DFT results

trigonal sulfur (S) in No. 154, +1.5% biaxial strain in the (11-20) plane by evGW@r2SCAN => calculated E_g 4.5 eV; vs experiment: unstrained S (native sulfur, Fddd): band gap = 2.6 eV (approximate)
trigonal LaRuSbO₆ in No. 149 by r²SCAN => formation energy per atom -2.1 eV/atom
tetragonal AlTaN₂O in No. 99, at 10 GPa by HSE12s+SOC => bulk modulus B 129 GPa
rhombohedral WNbV₂C₃ in No. 160 by MACE-MPA-0 (machine-learned potential) => G_Hill 114.9 GPa, modulus of elasticity (Hill average) 304.3 GPa, stiffness matrix element C11 454.7 GPa, stiffness matrix element C12 182.1 GPa, stiffness matrix element C13 218.8 GPa, stiffness matrix element C33 444.9 GPa
alpha-cristobalite germania in No. 92 by rVV10 => calculated E_g^dir 3.420 eV; vs experiment: GeO2 (rutile, P42/mnm): band gap = 4.6 eV (single crystal, spectroscopic ellipsometry)
trigonal InGa₇Te₂Se₆ in No. 156, +2.4% biaxial strain in the (0001) plane by HSE06+D3 => lattice parameter a 3.959 Å
GaCoF6 in R-3 by RPA@r2SCAN => formation energy per atom -2.4 eV/atom
tetragonal Fe₆PtPdNi₂ in No. 99 by TM => magnetic moment 1.8 μB/atom
AuAg4Zn4 in I4/mmm by GGA-PBEsol => lowest zone-centre optic mode frequency (negative when imaginary) 48.51 cm⁻¹
triclinic C₁₀H₂₀N₆NiO₈S₂ in No. 2, at 0.5 GPa by r2SCAN+D3(BJ) (remark: without LO-TO splitting) => highest-frequency Γ mode without LO–TO splitting 3345 cm⁻¹
In5GaP4Sb2 in Pmm2, +0.8% biaxial strain in the (010) plane by r²SCAN => lattice parameter a 4.251 Å, lattice constant b 4.309 Å, c-axis length 18.28 Å, crystallographic density D_x 5.013 g/cc, nearest-neighbor distance averaged over all atoms 2.603 Å, smallest first-neighbour distance of phosphorus 2.462 Å
orthorhombic ZrRuSi in No. 46 by PET-MAD-S 1.6 (machine-learned potential) => volume per atom 16 Å^3/atom; vs experiment: ZrRuSi (P-62m): volume = 15.78 Å³/atom (diffraction)
monoclinic Fe₃Co₂Ni in No. 12, at 9 GPa by r2SCAN-L => calculated E_g 0.0 eV
hexagonal Co₅Cu in No. 187 by r²SCAN => electronic density of states near the Fermi level (within about 0.2 eV) 0.800 states/eV per atom, spin polarisation near the Fermi level -66.97 %, largest local spin magnetic moment μ_spin 1.885 μB
tetragonal In₃AlP₂Sb₂ in No. 115 by MACE-MPA-0 (machine-learned potential) (remark: without LO-TO splitting) => highest-frequency Γ mode without LO–TO splitting 343 cm⁻¹
WSSe in Cm by rev-vdW-DF2 => calculated E_g^dir 1.636 eV; vs experiment: WSSe (alloy, P63/mmc): optical gap = 1.77 eV (1 layer, micro-photoluminescence peak)